* cubic SiC (silicon carbide) (F-43m), Li_i at the C-terminated core of the Lomer dislocation, Burgers vector 1/2⟨110⟩, line along ⟨110⟩, glide plane (001), core structure: 5/7 ring, one defect per 12.3 Å of line: HSE06 on r2SCAN geometries (remark: the same calculation in r2SCAN missed its lab check in Si; the crystal between the cell's cores is strongly sheared) Eb to the dislocation (Eb > 0 attractive), EF − E_VBM = 0.34 eV 1.45 eV, Eb to the dislocation (Eb > 0 attractive), EF − E_VBM = 2.18 eV 1.45 eV
* β-Si3N4(0001) covered with NH2 (6.0 nm⁻²) and NH (6.0 nm⁻²), band of the rock of CH2 bonded to C and Si (mixed with the rock of CH2 bonded to two C; one mode per cell) at the reacting site after the step N-H* + Si(nPr)(OMe)3 → N-Si(nPr)(OMe)2* + MeOH, in-plane cell area of 1.5 nm²: GGA-PBEsol (remark: not checked against measurements; the product may have lower forms) infrared intensity per cell for polarization perpendicular to the surface 1.5 km/mol
* polar orthorhombic (Pca21) HfO2 with In on 6.25% of the cation sites and compensating vacancies on 1.56% of the O sites, (111) film at 0% biaxial strain, one quasi-random Hf30In2O63 cell, lowest unconstrained path found for polarization reversal in 32 formula units: HSE06 on r2SCAN+rVV10 geometries (remark: not checked against measurements) energy barrier for polarization reversal 53.9 meV per formula unit
* Ga2O3 with an amorphous structure, O atom (neighbours Ga at 1.86 Å (which has 4 O), Ga at 1.87 Å (4 O), Ga at 1.92 Å (4 O); 2.36 Å from the defect) at an O vacancy (charge 0; the missing O was bonded to 3 Ga; nearest metals Ga at 1.6 Å, Ga at 1.8 Å, Ga at 2.1 Å, Ga at 3.1 Å and Ga at 3.3 Å): r²SCAN (remark: not checked against measurements; a learned potential made the glass; with the core hole its sign may differ) initial-state chemical shift of the O 1s binding energy from its mean in the defect-free film 0.28 eV, initial-state ΔBE(O 1s) vs. the same atom without the defect 0.55 eV
* bare Pd(111), ordered monolayer of the amine C6H7N (R-NH2 → RNH2*, R = phenyl), 5.09 molecules per nm², 2 per cell: rev-vdW-DF2 (remark: this kind of calculation missed its lab check; r2SCAN+rVV10's magnetism here may be an artefact; such changes were mostly too negative; not every molecule is bonded to the surface; without spin, though the layer may be magnetic) WF shift vs. uncoated substrate -1.81 eV
* CuCl(110), reaction Cu* + Cl* + PEt3(g) → Cu vacancy + CuCl(PEt3)(g) at a top Cu atom (originally bonded to 3 Cl), 1.60 nm² cell: rev-vdW-DF2//r2SCAN+rVV10 (remark: not checked against measurements; the whole slab distorted, so it may not be the real surface) total reaction energy per atom removed 0.10 eV
* HfO2 on GaN(0001), N atom (bonded to 1 O at 1.48 Å and 3 Ga at 1.95 to 1.99 Å; 0.0 Å from the defect's centre; 0.9 Å into the GaN from the interface at the N face (000-1) of GaN) at an N dangling bond (backed by three Ga) (charge +1; 0.9 Å into the GaN from the interface at the N face (000-1) of GaN) in a stack: PBEsol ΔSCF on HSE06 geometries (remark: atoms' shifts narrowly missed their lab check; one small model of the interface; the defect has rebonded away from its first site) shift in the nitrogen 1s core-electron binding energy from its mean inside the pristine GaN 1.62 eV, initial-state term of the N 1s XPS chemical shift, measured from the mean peak position within the GaN layer of the defect-free model 1.55 eV, N 1s CLS, final-state term (zero at the mean line inside defect-free GaN) 0.07 eV
* TiO2-terminated tetragonal SrTiO3(001), initially bare, with 5.0 O per nm² each replaced by 2 Br, reaction O(surface) + Br2(g) → 2 Br(surface) + 1/2 O2(g), surface area of 1.21 nm² per cell: HSE06//r2SCAN+rVV10 (remark: not checked against measurements; a rebuilt layer, which a real surface needn't reach) avg. reaction energy, zero to current coverage 0.26 eV
* diamond-cubic germanium (Fd-3m), Li_i–B_Ge, at the measured lattice, charge 0, atom: Li with 1 B at 2.29 Å and 9 Ge at 2.53 to 2.91 Å, part of the defect: PBEsol ΔSCF on r2SCAN geometries (remark: such values missed their lab check, which had only other elements; one k-point can split like atoms by about 0.3 eV) Li 1s BE shift referenced to the Li_i defect with charge +1 -0.45 eV
* Ni substituting for Al at the Σ5 (310)[001] symmetric tilt grain boundary in L12 Al3Sc, one solute atom per 1.06 nm²: r²SCAN (remark: not checked against measurements) ΔW_sep per solute atom (Rice-Wang), solute at the most stable site of either fracture surface, negative for embrittlement 0.41 eV, solute-induced change in work of separation, with the solute at its most stable site on either fracture surface 0.06 J/m^2, E(solute at its most stable site on either fracture surface) − E(solute substituted in bulk Al3Sc) -0.78 eV
* orthorhombic IrSi (iridium monosilicide) (Pnma): RPBE on r2SCAN geometries ΔHf -0.66 eV atom⁻¹ [expt.: formation enthalpy -127.6 kJ/mol (powder, high-temperature mixing calorimetry)]
* interstitial boron near the Si(001)/SiO2 interface (model 2), 0.6 Å into the Si from interface 1, bonded to 2 O + 1 Si at charge +1, bonded to 2 O + 1 Si at charge -1: HSE (remark: one site in one model) net spin moment, q = +1 0.00 μ_B, d(B–O), shortest bond of the B atom, q = +1 1.357 Å, IAO charge on the boron atom (q = +1) 0.36 e
* amorphous ternary oxide containing indium and zinc in a mole ratio of 5 to 1, O atom (bonded to 4 In; 3.56 Å from the defect) at an O vacancy holding two H (charge +2; as one H on metal and a hydroxyl; the missing O was bonded to 3 In; nearest metals In at 1.9 Å, In at 2.2 Å, In at 2.7 Å, In at 3.1 Å and In at 3.3 Å): r²SCAN (remark: not checked against measurements; a learned potential made the glass; without the cell's charged background, about 0.2 eV higher per unit of positive charge; with the core hole its sign may differ) initial-state chemical shift of the O 1s binding energy from its mean in the defect-free film 0.14 eV, initial-state ΔBE(O 1s) vs. the same atom without the defect -0.02 eV
* amorphous InGaZnO4 generated with a cooling rate of 3 K/ps, O atom (neighbours In at 2.06 Å (which has 5 O), Zn at 2.07 Å (5 O), In at 2.19 Å (6 O), In at 2.55 Å (6 O)), defect-free, melt-quenched sample 6, broadened by 1 eV, energy scale aligned to the experimental peak of ZnO: r2SCAN with a full core hole (remark: not checked against measurements; a learned potential made the glass) O K-edge absorption cross section at the 1st of 4 peaks 0.97 Mb, maximum cross-section σ_max of O K-edge absorption peak 2 of 4 0.81 Mb, absolute height of the 3rd of 4 oxygen K-edge absorption peaks 0.38 Mb, absolute height of the 4th of 4 oxygen K-edge XAS peaks 0.39 Mb
* bond scission of adsorbed CHCHCHCHCH that gives CHCHCHCH* and CH* on the Al-terminated (10-11) surface of Ni2Al3: RPBE//rev-vdW-DF2 (remark: not checked against measurements) energy of reaction with all species adsorbed separately -0.71 eV
* PtF6 on PtSi(011) (axes b < a < c), Si termination, precovered with 5.1 F per nm², in-plane cell area 1.58 nm²: rev-vdW-DF2 (remark: this method missed its lab check on clean surfaces; the surface itself rearranges; an adsorbed state may be short-lived; it may split as it lands) change in adsorption energy relative to the clean surface (positive = weaker binding) 2.41 eV
* gaseous CaF, name: calcium monofluoride: binary-encounter-Bethe (BEB) theory on G0W0 levels//ωB97X-D3(BJ) (remark: not checked against measurements) total electron-impact ionization cross section at 8 eV 1.08 Å², total electron-impact ionization cross section at 10 eV 1.96 Å², total electron-impact ionization cross section at 12 eV 2.55 Å², total electron-impact ionization cross section at 15 eV 3.37 Å², total electron-impact ionization cross section at 20 eV 4.34 Å², total electron-impact ionization cross section at 30 eV 5.18 Å²
* bare Ir(111), band of the C-C stretch of CH bonded to two C and Ir (mixed with the bend of CH bonded to two C and Ir; the higher in wavenumber of 2 such; one mode per cell) at the reacting site before the step C5H5* + H* → CpH (earlier: CpH dissociates at a bond to H), 1.0 nm² cell: GGA-PBEsol (remark: not checked against measurements) infrared intensity per cell for polarization perpendicular to the surface 0.1 km/mol
* (101) surface of α-cristobalite SiO2 with 4.9 Q³ silanols/nm², band of the Hf-O stretch of OH bonded to Hf (mixed with the bend of OH bonded to Hf; the 3rd highest in wavenumber of 3 such; 2 modes per cell) at the reacting site before the step Hf-O-H* + SiCl4 → Hf-O-SiCl3* + HCl (earlier: HfCl4 binds at O-H and loses Cl as HCl, then H2O replaces the grafted group's Cl with OH, releasing HCl (three times)), in-plane cell area of 1.6 nm²: r2SCAN+rVV10 (remark: such values missed their lab check in r2SCAN+rVV10) minimum harmonic wavenumber among the band's modes 536 cm^-1, highest harmonic normal-mode frequency within the band 552 cm^-1, ω_harm for an E-field along the surface normal 538 cm^-1, band position (harmonic, electric vector parallel to the surface) 546 cm^-1
* MgZnO2 (Pmc2₁) with 6.25% W substitution for Mg (1.3×10²¹ cm⁻³), ordered-alloy crystal, periodically repeated neutral dopant, fixed undoped r2SCAN cell, mirror-only (m) site, no spin–orbit coupling: TASK on r2SCAN geometries (remark: not checked against measurements; another form is close in energy, and other methods may prefer it) band centre of the lowest spin-minority W d band within the conduction band, measured from the valence band maximum 5.43 eV, lower edge of the lowest minority-spin W d band in the conduction band relative to the VBM 5.26 eV, upper band edge of the lowest minority-channel W d state in the conduction band relative to the VBM 5.57 eV, occupation of the lowest W d level in the conduction band in the minority-spin channel 0.0 %, tungsten share of the lowest minority-spin W d band in the conduction band 59 %
* aqueous cleavage of the Si-N bond of Si(OSi(OH)3)(OH)2-NHSiH3 (a cluster model of nitride with silica on it) by two HF, 3 additional explicit water molecules, 1 M preassociated etchant, associative pathway: r2SCAN-D4/SMD//B3LYP-D4 (remark: this method missed its lab check; ωB97M-V's Si-N barriers are far below those from measured etch rates) free energy of activation ΔG_act (25 °C, max. rise from reactants or any prior minimum) 26.1 kJ mol⁻¹, log10(k_Eyring/s⁻¹) per bond at 25 °C with 1 mol/L pre-associated etchant 8.2
* wurtzite gallium(III) nitride (P63mc), Mn_Ga–As_N, charge -1, spin 5/2, about C3v symmetry, nucleus: Mn with 3 N at 2.05 Å and 1 As at 2.35 Å, part of the defect and with the most spin: DD-PBE0 on HSE06 geometries (remark: transition-metal guests' couplings missed their lab check; the orbital term is left out, and may be large) isotropic ⁵⁵Mn HFC a_iso -83.1 MHz, ⁵⁵Mn anisotropic hyperfine coupling b (A∥ = a + 2b) -2.20 MHz
* sapphire (aluminum oxide), v_O–La_Al, charge -1, spin 1/2, about C1 symmetry, nucleus: O with 3 Al at 1.79 to 1.90 Å and 1 La at 2.45 Å, 2.45 Å from the atom with the most spin: r2SCAN on HSE06 geometries (remark: in a test radical the isotropic part was over 25% off the all-electron value) Fermi contact hyperfine coupling a_iso of ¹⁷O -35.1 MHz, ¹⁷O dipolar hyperfine coupling T (A∥ = a_iso + 2T) -5.18 MHz
* Al(CH3)3 on the Al/Ni-terminated (110) surface of NiAl at an initial CH3 coverage of 7.5 nm⁻², in-plane cell area 0.94 nm²: optB88-vdW//rev-vdW-DF2 (remark: the same calculation in rev-vdW-DF2 missed its lab check on clean surfaces; the layer has a lower arrangement that the search missed; it binds differently on the clean surface) change in adsorption energy relative to the clean surface (positive = weaker binding) 0.20 eV
* product complex (PC) of the gas-phase protolysis reaction PtF6 + (CH3)3CNH2 → Pt((CH3)3CNH)F5 + HF, total spin 1: ωB97M-V//ωB97X-D3(BJ) (remark: not checked against measurements; strong spin-orbit coupling is left out) H(298 K) − ΣH(free reactants, 298 K) -308.5 kJ mol⁻¹
* zinc blende gallium(III) arsenide, v_Ga–As_Ga, charge 0, spin 1/2, about C1 symmetry, nucleus: As with 3 Ga at 2.43 to 2.46 Å, with the most spin: HSE (remark: probably depends on the cell's size; the isotropic part lacks core polarization; in a test radical the isotropic part was over 25% off the all-electron value) smallest-magnitude principal value of the ⁷⁵As hyperfine tensor 215 MHz, arsenic-75 hyperfine tensor eigenvalue with the middle absolute value 217 MHz, ⁷⁵As hyperfine principal component Azz (largest in magnitude) 701 MHz
* SiH3CH3* → CH3* + SiH3* on Si-terminated NbSi2(10-12) with 13.7 preadsorbed Si atoms/nm², in-plane cell area 1.53 nm²: rev-vdW-DF2 (remark: this method missed its lab check on clean surfaces' barriers; the layer has a lower arrangement that the search missed; the clean surface was searched harder than the layer; it binds differently on the clean surface) difference in gas-referenced transition-state energy between the covered and clean surfaces (covered − clean) 0.86 eV
* monoclinic ZrO2 (P21/c), Sc on Zr's site, net spin 1 μB at charge 0 and 0 μB at charge -1: HSE (remark: the same atoms are lower as another defect) ΔQ (0/-1) 2.45 amu^½ Å, largest atomic displacement between the 0 and -1 charge states 0.16 Å
* θ-CuAl2(101) (Al/Cu termination) with a CHC adlayer, in-plane cell area 1.41 nm²: r2SCAN+rVV10//rev-vdW-DF2 (remark: not checked against measurements) average formation energy per adsorbate at a coverage of 0.7 nm⁻², relative to gas-phase CH4 and H2 3.63 eV, average formation energy per adsorbate at a coverage of 2.8 nm⁻², relative to gas-phase CH4 and H2 3.58 eV, average formation energy per adsorbate at a coverage of 4.3 nm⁻², relative to gas-phase CH4 and H2 3.55 eV
* the gas-phase dissociative electron attachment e⁻ + BMe2(dmae) → BMe2⁻ + dmae, dmae: 2-dimethylaminoethoxo: PBE0-D3(BJ)//ωB97X-D3(BJ) (remark: not checked against measurements) thermochemical threshold at 0 K 5.71 eV
* cubic Mo3Si (trimolybdenum silicide) (Pm-3n), Fe diffusing by the vacancy mechanism, Mo-site substitutional–vacancy pair, vacancy also on the Mo site: r²SCAN (remark: not checked against measurements; an upper bound; activation energies built on it missed their lab check) Em (3D) 2.38 eV, E_saddle,max (solute hops) − E_min (solute–vacancy pair) 1.62 eV
* [Zr(C6H5O7)(H2O)5]⁺(aq), square antiprismatic, singlet, ligand bound by 1 alcohol O and 2 carboxyl O, protonated at carboxyl O; ligand, in any protonation state: citrate: B3LYP-D4/C-PCM with no outer waters bond length between zirconium and the ligand's alcohol O 2.009 Å, min. Zr–O bond length (ligand carboxyl O) 2.153 Å, maximum Zr–O(carboxyl) bond distance 2.161 Å, shortest zirconium–water bond length 2.280 Å, maximum Zr–O(water) bond length 2.361 Å